Calculated properties

- SnSr4Te4Se (space group R3m): HSE06+D3 calculated minimum direct band gap 2.09 eV, calculated density 5.30 g/cm^3, decomposition energy ΔE_d (compound minus competing phases) 33 meV atom⁻¹
- CdK3CsAsP (space group R3m): HSE calculated minimum direct band gap 1.39 eV, calculated E_gap with SO coupling 1.25 eV
- BiGeS4 (space group P-1): r²SCAN calculated minimum direct band gap 2.11 eV
- orthorhombic SnMgN2: HSE calculated minimum direct band gap 2.27 eV [expt.: SnMgN2 (alloy, Fm-3m): band gap 2.3 eV]
- AlN2O6F (space group C2/c): r²SCAN+rVV10 calculated minimum direct band gap 4.68 eV
- LaLiSe2 (space group R-3m): HSEsol calculated minimum direct band gap 3.11 eV, calculated E_gap with SO coupling 2.20 eV, calculated density 5.03 g/cm^3, decomposition energy ΔE_d (compound minus competing phases) 45 meV atom⁻¹
- Au2ZnGeS4 (space group I-4): HSE calculated minimum direct band gap 2.38 eV
- Li2GeIrO6 (space group P2/c): HSE calculated minimum direct band gap 1.72 eV
- BiP2O6F (space group P21/c): r²SCAN+rVV10 calculated minimum direct band gap 5.31 eV
- ScLaSr2O5 (space group P21/c): r²SCAN calculated minimum direct band gap 4.06 eV
- Cr4La4O11 (space group P2/c): r²SCAN+U calculated minimum direct band gap 2.03 eV
- pure-silica chabazite (SiO2): HSE calculated minimum direct band gap 7.56 eV [expt.: SiO2 (P42/mnm): optical gap 8.75 eV (single crystal, 290 K, optical absorption threshold)]
- Cr2BaTe4 (space group P-1): r²SCAN+rVV10 calculated minimum direct band gap 0.55 eV
- ordered InAs0.8P0.2 (space group P21): r²SCAN+rVV10 calculated minimum direct band gap 0.37 eV
- B3O3N (space group P63/mmc): HSE calculated minimum direct band gap 6.78 eV
- CuLiNaOF2 (space group P1): r²SCAN calculated minimum direct band gap 0.47 eV
- AgCu2AsO4 (space group P-421c): r²SCAN+rVV10 calculated minimum direct band gap 1.18 eV
- Cs2KOsO6 (space group Fmm2): HSE calculated minimum direct band gap 2.89 eV, calculated density 5.15 g/cm^3
- ZrAlBO5 (space group C2/c): r²SCAN calculated minimum direct band gap 4.21 eV
- Li3IrH6 (space group P-31m): HSE calculated minimum direct band gap 5.09 eV, calculated E_gap with SO coupling 4.61 eV
- BaRb6I8 (space group Fm-3m): HSE calculated minimum direct band gap 4.96 eV
- V2Al2S5 (space group R-3m): HSE calculated minimum direct band gap 1.75 eV
- AlMo3O6 (space group P1): r²SCAN calculated minimum direct band gap 0.21 eV
- Ga2SrO3S (space group P-31c): r²SCANh calculated minimum direct band gap 4.61 eV, calculated E_gap with SO coupling 4.30 eV, calculated density 4.50 g/cm^3, decomposition energy ΔE_d (compound minus competing phases) 13 meV atom⁻¹